Calculated properties

formula & symmetry & case & observed & theory & remark & result \\
\hline
VSi2C3 & P3m1 & - & - & r²SCAN & - & density 3.674 g/cm3; average nearest-neighbor distance 1.897 angstrom; lattice constant a 3.093 angstrom; c-axis lattice parameter 7.808 angstrom; mean bond length between the V site and its 4 nearest neighbours 1.965 angstrom \\
Rb2KTcO4 (rubidium potassium technetium oxide) & I-4 & - & - & GGA-PBEsol & - & lowest optical phonon frequency at Γ (imaginary shown as negative) 49.81 cm-1 \\
IF & Cmcm & - & - & rVV10 & doubtful: it relaxed to a cell whose proportions differ from the given one's by over 8% & atomic volume 27.3 Å³/atom \\
cubic BaFeO3 & Pm-3m & - & - & rSCAN & - & electronic DOS in a window of about ±0.4 eV centered on the Fermi energy 0.165 states/eV per atom; spin polarisation near the Fermi level 29.67 %; largest on-site spin moment 3.447 μB \\
Ca2InGaN2 (calcium indium gallium nitride) & P4mm & - & - & LDA & - & electronic DOS in a window of about ±0.2 eV centered on the Fermi energy 0.138 states/eV per atom \\
NiCo2Al3 & P4/mmm & - & - & rVV10 & - & E_form -0.62 eV atom⁻¹ \\
TiV2Au intermetallic & F-43m & - & - & GGA-PBEsol & without LO-TO splitting & top zone-centre optical mode 242 cm-1 \\
CaSn2As (calcium tin arsenide) & P4/mmm & - & - & MACE-MPA-0 (machine-learned potential) & - & incompressibility 45 GPa \\
Pd4Au intermetallic & C2/m & - & - & HSE & - & calculated E_gap 0.00 eV \\
K3La3S3TeSe2 & Cm & - & - & r²SCAN & doubtful & electron effective mass 0.69 mₑ \\
bismuth niobate & Cmc2_1 & - & BiNbO4 (P-1): band gap = 3.36 eV (powder, diffuse reflectance) & HISS & - & calculated minimum vertical band gap 4.530 eV; hole effective mass m_h* harmonically averaged over directions 2.455 mₑ \\
ScCa2BiO6 (scandium calcium bismuth oxide) & R3 & - & - & r²SCAN & doubtful & hole effective mass m_h* harmonically averaged over directions 3.058 mₑ \\
Cd2HgSTe2 & P3m1 & - & - & PET-OMat-S (machine-learned potential) & without LO-TO splitting & top zone-centre optical mode 243 cm-1 \\
MoAlSi (molybdenum aluminum silicide) & Fdd2 & - & - & optB88-vdW & - & atomic volume 14.5 Å³/atom \\
NiCo2Si2 (nickel cobalt silicide) & P3m1 & on the lattice of NiCo2Ge2 & - & r2SCAN+rVV10 & - & electronic DOS in a window of about ±0.2 eV centered on the Fermi energy 0.789 states/eV per atom \\
Ti2GeC & R-3m & - & - & vdW-DF3-opt1 & - & electronic DOS in a window of about ±0.2 eV centered on the Fermi energy 0.532 states/eV per atom; average band velocity magnitude at E_F 3.762 10⁵ m/s \\
Hf2PtSSe5 & P3m1 & at 4 GPa & - & rev-vdW-DF2 & without LO-TO splitting & top zone-centre optical mode 328 cm-1 \\
In7P5Sb2 & R3m & - & - & optB88-vdW & doubtful: it includes the strain energy of another functional's geometry & E_form -0.14 eV atom⁻¹ \\
Cu2Zn4AlSi (copper zinc aluminum silicide) & P-6m2 & - & - & r2SCAN+SOC & - & atomic volume 14.3 Å³/atom \\
Ba2ZnAs2 & Ibam & - & - & GGA-PBEsol & - & E_form -0.97 eV atom⁻¹ \\
BaAuO2 (barium gold oxide) & C2/m & - & - & DSH & - & calculated E_gap 3.60 eV \\
Pb2AlTaO6 (lead aluminum tantalum oxide) & Pmm2 & - & - & HSE & - & calculated minimum vertical band gap 2.576 eV \\
Pb2AlNbO6 (lead aluminum niobium oxide) & Fm-3m & - & - & GGA-PBEsol & without LO-TO splitting & top zone-centre optical mode 805 cm-1 \\
In2Ga2AsP2Sb & P2 & -2% biaxial strain in the (100) plane & - & r²SCAN & - & elastic strain energy 6.660 meV/atom; ⟨σ_∥⟩ (tension positive) -2.132 GPa \\
silica & P6_322 & +1.6% uniaxial strain along [0001] & - & Vashishta (force field) & - & elastic strain energy 0.901 meV/atom; applied uniaxial stress (σ > 0 for tension) 1.221 GPa \\
NaAg2TiF7 (sodium silver titanium fluoride) & Cm & - & - & LDA+U & - & electron effective mass 0.72 mₑ \\
Ca4GeAs & P4/mmm & - & - & LDA & - & electronic DOS in a window of about ±0.2 eV centered on the Fermi energy 0.513 states/eV per atom \\
Cu & Fm-3m & +1% uniaxial strain along [110] & unstrained Cu (Fm-3m): plasma energy = 8.88 eV (Drude fit to measured dielectric function) & GGA-PBEsol & - & electronic DOS in a window of about ±0.2 eV centered on the Fermi energy 0.300 states/eV per atom; average band velocity magnitude at E_F 10.84 10⁵ m/s; Drude ħω_p (rms average over x, y and z) 9.047 eV; orientation-averaged ρλ product 6.544 10⁻¹⁶ Ω m²; elastic strain energy 0.522 meV/atom; applied uniaxial stress (σ > 0 for tension) 1.441 GPa \\
SrH4O2Cl2 & C2/m & - & SrH4O2Cl2 (C2/c): density = 2.6715 g/cm³ (298 K) & GGA-PBEsol & doubtful & density 2.095 g/cm3; lattice constant a 7.998 angstrom; b-axis lattice constant 9.157 angstrom; angle β between the conventional lattice vectors a and c 104.9 deg \\
AlZr4InC2 (aluminum zirconium indium carbide) & P-6m2 & on the lattice of MgZr4InC2 & - & OFR2 & - & electronic DOS in a window of about ±0.2 eV centered on the Fermi energy 0.309 states/eV per atom \\
Cs2CaMgF6 (cesium calcium magnesium fluoride) & Fm-3m & - & - & r²SCAN & - & static ε_r 6.7 \\
TaMo2N (tantalum molybdenum nitride) & C2/m & - & - & r2SCAN+rVV10 & - & E_form -0.46 eV atom⁻¹ \\